Calculations on Hf2S4Se2Sn in P3m1, no. 156 (+1.5% biaxial strain parallel to (0001)) with SevenNet-l3i5+D3(BJ) (machine-learned potential) yield a volume of 23.3 Å³ per atom.

With SOGGA, we obtain for HfN (hafnium(III) nitride) in P-62m, no. 189 a volume of 12.4 Å³ per atom. As measured, HfN (Fm-3m) has a volume of 11.53 Å³/atom (diffraction).

With GGA-PBEsol, we obtain for Ni2Y3Zn3 in P-62m, no. 189 a volume of 18.8 Å³ per atom.

Calculations on SnTa2Te6 in C2/m, no. 12 with r²SCAN+rVV10 yield a volume of 29.4 Å³ per atom.